- ordered In₀.₅Ga₀.₅P₀.₂₅As₀.₇₅ [Cm, #8]: PBEsol a-axis length 13.72 Å, b-axis lattice constant 4.112 Å, c 7.122 Å, density ρ 5.243 g/cm^3, mean nearest-neighbor separation 2.478 Å, cell angle beta (conventional cell) 99.98 °
- hexagonal-diamond germanium [P6₃/mmc, #194], ε_biaxial = +1.5%, strain plane (0001): PBEsol a-axis length 4.068 Å, c 6.570 Å; vs experiment: Ge (P63/mmc): a = 3.986, c = 6.577 Å (nanostructure, synchrotron X-ray diffraction)
- magnesium thioindate (MgIn₂S₄) [I4₁/amd, #141], Na atom occupying a Mg lattice site, 1 out of 4: PBEsol a-axis length 7.589 Å, c 10.99 Å, ⟨dNN⟩ (dopant site, 4-fold coordination) 2.600 Å, volume change per atom 1.647 %
- Si₃GeSn₂ [P3m1, #156]: PBEsol a-axis length 4.136 Å, c 10.12 Å